First-principles data

| Formula | Space group | Theory | Result | experiment |
|---|---|---|---|---|
| AuSbTe | P3m1, no. 156 | r2SCAN+rVV10 | volume 25.2 Å³ per atom | - |
| TaAuAl | P4122 | r2SCAN meta-GGA | volume 16.3 Å³ per atom | - |
| BiTeI (bismuth telluroiodide) | P3m1, no. 156 | r2SCAN meta-GGA | electronic permittivity by r2SCAN 12.18 | electronic permittivity 19 (in the basal plane) |
| SrCaGd2O5 | Cmcm, no. 63 | DFT (PBE) | theoretical band gap 3.31 eV | - |